Simulation summary

DFT-PBEsol gives CoPtBe2 in Fm-3m a ρ_el-ph (T = 300 K, lowest-resistivity direction) of 3.01 μΩ·cm, a maximum-to-minimum directional resistivity ratio of 1.00 and a square-wire resistivity ρ (w = 8 nm, T = 300 K) of 12.8 μΩ·cm.
PBEsol, quasi-harmonic to first order gives TbTa4C5 in R-3m an average linear thermal expansion coefficient at room temperature (PBEsol) of 6.2 ×10⁻⁶ K⁻¹, a linear thermal expansivity α averaged from 300 K to 1000 K using the PBEsol functional of 7.3 ×10⁻⁶ K⁻¹, a GGA-PBEsol mean Grüneisen coefficient at room temperature of 2.00 and a (∂P/∂T)_V at room temperature from PBEsol of 5.32 MPa/K.
DFT-PBE gives MgPt4Al4 in P4/m (wavelength: 633, thickness: 10) a lowest of the three principal plasma energies of 4.70 eV, a reflectivity at 633 nm of 54 %, a LSPR quality factor −ε′/ε″ (λ = 633 nm) of 0.38, a CIE 1976 lightness (L*) of 78, an a* of 0.00 and a b* value of 2.
DFT-r2SCAN predicts that sodium hydrogen selenide in Pmn21 has a volume of 19.5 Å3/atom.
DFT-r2SCAN gives ThCoH5 in R32 a maximum zone-center phonon frequency without the nonanalytic correction of 1830 cm⁻¹, a frequency of the lowest-lying optical mode of 44 cm⁻¹ and a frequency of H vibrating in phase with its periodic images of 1222 cm⁻¹.
r²SCAN+rVV10 predicts that TaO2(ClO2) in P1 has an E_f of -1.64 eV atom⁻¹.
anisotropic Eliashberg theory in r²SCAN predicts that Heusler YAu2In in Fm-3m has an anisotropic Eliashberg T_c (r2SCAN) of 1.7 K.
rev-vdW-DF2 predicts that 2H-LiNbS2 has an E_f of -1.43 eV atom⁻¹.
r²SCAN+D3 predicts that BaGa3SCl3 in Pm-3m has a theoretical density of 3.54 g/cc and an E_hull (compound itself excluded from the hull) of 479 meV atom⁻¹.
r²SCAN+rVV10 predicts that YAgSe2 in R-3m has a volume of 23.7 Å3/atom.
DFT-r2SCAN predicts that NaAlTe2 in Pna21 has a calculated min. direct gap of 2.94 eV and a calculated band gap with SOC of 2.70 eV.
a symmetry test for piezoelectricity predicts that Na2Sb(AsF6)F6 in R-3 has a magnitude of the longitudinal piezoelectric coefficient d_33 along c of 0.0 pC/N, a maximum thickness-extensional electromechanical coupling k_t² of 0.0 %, a largest d_33 over all crystal orientations of 0.0 pC/N, a maximum longitudinal piezoelectric stress coefficient of 0.00 C/m2, a maximum effective transverse piezoelectric coefficient e31,f of 0.00 C/m2 and a piezoelectric voltage coefficient g_33 along the direction of its maximum of 0 mV m/N.
DFT-r2SCAN predicts that SrCuScS3 in Cmcm has an E_f of -1.86 eV atom⁻¹.
r²SCAN, of the electrons alone, at long wavelengths gives NaHfF5 in R-3 an index of refraction of 1.501 and a linear birefringence of 0.008.
DFT-r2SCAN gives Sm2OTeF2 in P63/m an E_f of -3.54 eV atom⁻¹.
r²SCAN, of the electrons alone, at long wavelengths predicts that Ca8Si19O40F12 in P2 has an index of refraction of 1.529 and a linear birefringence of 0.007.
r²SCAN+rVV10 predicts that KGe2SbTe4 in C2/m has a theoretical density of 5.33 g/cc, an E_hull (compound itself excluded from the hull) of 44 meV atom⁻¹ and a cohesion energy of 3.03 eV atom⁻¹.
DFT-r2SCAN gives NaPd2In in Fm-3m an E_f of -0.40 eV atom⁻¹.
vdW-DF-cx gives Zr3I2Br4 in Cm a volume of 26.6 Å3/atom.
DFT-PBEsol predicts that SrPtSb-type BaPtAs has an E_f of -0.98 eV atom⁻¹.
DFT-PBEsol gives the (111) surface plane of ScTc3C in Pm-3m a surface energy of 2.49 J m-2.
r²SCAN+rVV10 gives K3AuSn4 in Pmmn a DOS effective mass of electrons m_de of 0.66 m0, a smallest principal value of the conduction-band effective mass tensor of 0.16 m0, a heaviest principal electron mass of 1.14 m0, an energy separation to the next conduction band at the CBM of 0.00 eV, a valence-band DOS effective mass of 1.87 m0 and a m_h* along the lightest direction of 0.28 m0.
a learned potential, on a structure that the potential relaxed and DFT didn't predicts that KBSe2 in C2/m has an equilibrium volume V_0 from ML force field relaxation only (no DFT relaxation) of 25.33 Å3/atom, a ΔE_f with both energy and relaxation from an ML potential instead of DFT of -0.717 eV atom⁻¹ and a MLP-predicted formation energy with respect to competing phases for a structure relaxed by the MLP only, without DFT of 50 meV atom⁻¹.
In the lab, LaIrAs (I41md) shows a band gap of 0 eV (a metal, no gap). DFT-r2SCAN predicts that LaIrAs in I41md has a calculated bandgap energy of 0.00 eV.
DFT-r2SCAN gives CaCdGe2N4 in I-4 a theoretical density of 5.56 g/cc, an E_hull (compound itself excluded from the hull) of 13 meV atom⁻¹ and a cohesion energy of 4.20 eV atom⁻¹.
DFT-r2SCAN predicts that KPd2O3 in R-3m (remark: without LO-TO splitting) has a maximum zone-center phonon frequency (no LO-TO splitting) of 552 cm⁻¹.
DFT-r2SCAN gives MgTiO2(OH)2 in Pm a volume of 8.5 Å3/atom.
a calculation of effective masses (r²SCAN on HSE06's structure, without spin-orbit coupling) predicts that ZnAlSbSe in Pmm2 has a m_h* along the lightest direction of 0.12 m0, an energy separation between the highest and second-highest valence bands at the VBM k-point of 0.65 eV, a smallest vertical gap to the next band up among states near the conduction band edge of 0.69 eV, a minimum energy spacing between the highest and second-highest valence bands near the band edge of 0.47 eV and an average effective mass of the heavier carrier (r2SCAN) of 0.30 m0.
As measured, GaSe (P63/mmc) has a smallest direct gap of 1.97 eV (powder, diffuse reflectance). G₀W₀@r²SCAN predicts that beta-GaSe in P63/mmc (start: r²SCAN) has a smallest direct quasiparticle gap from G0W0 on top of r2SCAN of 2.16 eV and a direct QP gap minus fundamental QP gap (G_0W_0 from r2SCAN) of 0.00 eV.
PBEsol, for one domain at 0 K predicts that zinc dichloride in P3121 has a magnitude of the longitudinal piezoelectric coefficient d_33 along c of 0.0 pC/N.
r²SCAN+rVV10 gives KCuCO3 in P21/m a theoretical density of 3.36 g/cc, an E_hull (compound itself excluded from the hull) of 20 meV atom⁻¹ and a cohesion energy of 5.04 eV atom⁻¹.
DFT-r2SCAN gives RhSiS in P21/c a volume of 15.8 Å3/atom.